Calculated properties

When ZrGeO₄ (space group Pmma, orthorhombic) is calculated with RPBE, the volume per atom is 13 Å³ per atom. Experimentally, ZrGeO4 (I41/a) has a volume of 10.41 Å³/atom (diffraction).

We ran PET-OMat-S (machine-learned potential) on a sheet of GeP (-1.2% biaxial strain in its plane) and found that its energy difference ΔE with respect to the unstrained lattice is 2.630 meV per atom and its average in-plane stress σ_2D (+ tensile, − compressive) is -1.144 N/m.